Simulation summary

crystal; symmetry; system; functional; remark; result; measured
Ti2SiGe3; P3m1, No. 156; lattice fixed to that of Sn2SiGe3; r2SCAN; -; "mean distance to the nearest neighbour 2.555 Å; mean distance from the Ti site to its 4 nearest neighbours 2.585 Å"; -
Zr2GeSiO8; Cmm2, No. 35; -; RPBE; doubtful: it includes the strain energy of another functional's geometry; formation energy -2.5 eV per atom; -
MgCdHg3Se5; Imm2; -; HSE06+D3(BJ); -; calculated smallest direct gap 0.827 eV; -
AgScO2; R3m; -; PBE; -; calculated smallest direct gap 1.800 eV; -
MgSnS2; -; two-dimensional structure, uniaxially strained by +4% along a shortest lattice vector; PBE+rVV10L; doubtful; ionization energy 6.1 eV; -
Sc2InGaO6; P-3m1, No. 164; -1.6% (0001) biaxial strain; PBEsol; -; electron effective mass 0.30 electron masses; -
Ag; Fm-3m; at 1.5 GPa; PBEsol; -; "density of states within about 0.2 eV of the Fermi level 0.261 states/eV per atom; mean Fermi velocity 14.22 10⁵ m/s; Drude plasma energy (mean over directions) 9.255 eV; resistivity times mean free path, ρλ (mean over directions) 8.277 10⁻¹⁶ Ω m²"; Ag (Fm-3m) at ambient pressure: plasma energy 9.2 eV (Drude plasma energy)
TiSe2; -; sheet, -3% biaxial strain in its plane; r2SCAN; -; "density of states within about 0.2 eV of the Fermi level 0.259 states/eV per atom; energy relative to the unstrained cell 21.60 meV/atom; mean in-plane stress, positive in tension -2.854 N/m"; -
Y2RuFeSi2; P-4m2, No. 115; -; TPSS; -; density of states within about 0.2 eV of the Fermi level 0.796 states/eV per atom; -
RbCu2FeO3; Pnma; -; PBE+U; -; formation energy -1.1 eV per atom; -
Ga3PAs2; P3m1, No. 156; -0.75% (0001) biaxial strain; PBE; -; "lattice constant a 3.975 Å; lattice constant c 9.841 Å; density 4.808 g/cm³; mean distance to the nearest neighbour 2.425 Å; shortest distance from Ga to its first shell of neighbours 2.387 Å; longest distance from Ga to its first shell of neighbours 2.485 Å"; -
ScGaMgO4; R3m; +1.5% biaxial strain in the (10-10) plane; PBE; -; "energy relative to the unstrained cell 3.512 meV/atom; mean in-plane stress, positive in tension 3.433 GPa"; -
SnGe; P6_3mc, No. 186; -; PBEsol; -; volume 28 Å³ per atom; -
InAlO3; P6_3/mmc, No. 194; lattice fixed to that of InGaO3; PBEsol; -; "shear modulus (Hill average) 83.87 GPa; Young's modulus (Hill average) 212.7 GPa; elastic constant C11 248.0 GPa; elastic constant C12 104.4 GPa; elastic constant C13 103.8 GPa"; -
Zn2SeTe; R3m, No. 160; -; PBE0; -; calculated band gap 1.9 eV; ZnSe0.5Te0.5 (alloy, F-43m): band gap 2.3 eV
NbWS3Se; P3m1; +1% uniaxial strain along [11-20]; PBE+D3(BJ); -; "lattice constant a 3.262 Å; lattice constant c 12.12 Å; density 6.678 g/cm³; mean distance to the nearest neighbour 2.455 Å; shortest distance from Nb to its first shell of neighbours 2.455 Å; longest distance from Nb to its first shell of neighbours 2.464 Å"; -
Na3Cl2Br; P-6m2, No. 187; -; SevenNet-0 (machine-learned potential); -; formation energy -1.8 eV per atom; -
gallium(III) nitride (GaN); P6_3/mmc, No. 194; input structure in space group P63/mmc; GW (G0W0@PBEsol); -; calculated smallest direct gap 2.096 eV; GaN (P63mc): band gap 3.39 eV (bulk)
KMn3NbO9; Pmn21; -; r2SCAN; -; largest spin moment on one atom 3.000 μB; -
HfSiC2; P6_3mc, No. 186; +1% (0001) biaxial strain; GLLB-SC; -; calculated band gap 2.3 eV; -
hexagonal diamond Si; P63/mmc; -; spline MEAM (force field); -; volume 20 Å³ per atom; Si (Fd-3m): volume 20.02 Å³/atom (298 K, diffraction)
TiCrCN; R3m; -; PBEsol; not the ground state; magnetic moment 0.4 μB per atom; -
NaBaZrBiO6; P4/nmm, No. 129; -; PBE; -; "density 6.192 g/cm³; mean distance to the nearest neighbour 2.256 Å; lattice constant a 5.945 Å; lattice constant c 8.446 Å"; -
Co3Ni3Cd2C2; P4mm, No. 99; +1.5% (110) biaxial strain; LDA; -; magnetic moment 0.0 μB per atom; -
TaVSe5; I4mm; at 4 GPa; rev-vdW-DF2; -; density of states within about 0.2 eV of the Fermi level 0.654 states/eV per atom; -
strontia (SrO); P6_3/mmc, No. 194; input structure in space group P63/mmc; TPSS; -; formation energy -2.7 eV per atom; SrO (rock salt, Fm-3m): formation enthalpy -141 kcal/mol, or -3.06 eV/atom
ScInN2; R-3m, No. 166; +2% biaxial (0001) strain at constant perpendicular cell length; PBE; -; "energy relative to the unstrained cell 12.73 meV/atom; mean in-plane stress, positive in tension 8.309 GPa"; -
MnFe2Pd4Pt5; Pmm2, No. 25; -; PBEsol; -; longest distance from Pd to its first shell of neighbours 2.744 Å; -
rock-salt NbC; Fm-3m; +2.25% biaxial strain in the (001) plane; PBE; -; "density of states within about 0.2 eV of the Fermi level 0.389 states/eV per atom; mean Fermi velocity 7.735 10⁵ m/s; energy relative to the unstrained cell 23.21 meV/atom; mean in-plane stress, positive in tension 14.85 GPa"; -
Hf2Zr3O10; C2/m; -; SevenNet-0 (machine-learned potential); -; "shear modulus (Hill average) 98.10 GPa; Young's modulus (Hill average) 258.0 GPa; Poisson's ratio (Hill average) 0.315; longitudinal speed of sound in a polycrystal 6.808 km/s; transverse speed of sound in a polycrystal 3.540 km/s; elastic Debye temperature 527.4 K"; -
spinel MgGa2O4; Fd-3m; -; GFN1-xTB (tight binding); -; elastic Debye temperature 419.8 K; -
Ti2Cl3I3; Amm2, No. 38; -; rev-vdW-DF2; -; volume 30 Å³ per atom; -